lanthanum copper oxyselenide in #129, +2% biaxial strain in the (110) plane / GW (G0W0@PBEsol) / theoretical band gap: 2.08 eV [experiment: unstrained LaCuOSe (P4/nmm): band gap 2.82 eV]
La2LuInO6 in R3 / r2SCAN / theoretical band gap: 3.96 eV
scheelite-type strontium tungstate, at 8 GPa / HSE06 / theoretical band gap: 5.84 eV
AuInSn2 in P-6m2 / LDA / theoretical band gap: 0.00 eV
Ca2BiTaO6 in #25 / PBE / theoretical band gap: 1.50 eV
In2Ga2Se3Te in #156, -1.6% biaxial strain in the (0001) plane / PBE+D3(BJ) / theoretical band gap: 0.53 eV
NbSTe in R3m / LDA / theoretical band gap: 0.00 eV
In2Ga3Sb5 in #5 / HSE06 / theoretical band gap: 0.23 eV [experiment: Ga0.6In0.4Sb (alloy, F-43m): band gap 0.4 eV (polycrystal, 300 K, electrical and optical)]
Cd2Zn2S3Te in #156 / HSEsol / theoretical band gap: 0.37 eV
SrCaTi2O6 in #121 / PBEsol / theoretical band gap: 2.23 eV
Mo3WTe8 in #44 / LDA / theoretical band gap: 0.72 eV
SbTaF8 in #12 / PBE+D3(BJ) / theoretical band gap: 0.47 eV
In2Al3P2As3 in R3m, at 8 GPa / HSE06+D3(BJ) / theoretical band gap: 1.27 eV
Ga2Al2PAs3 in #115, -0.5% biaxial strain in the (001) plane / r2SCAN / theoretical band gap: 1.54 eV
InSbTe3, sheet / HSE03 / theoretical band gap: 0.00 eV
WSTe in R3m, +0.5% biaxial strain in the (0001) plane / optB88-vdW / theoretical band gap: 0.56 eV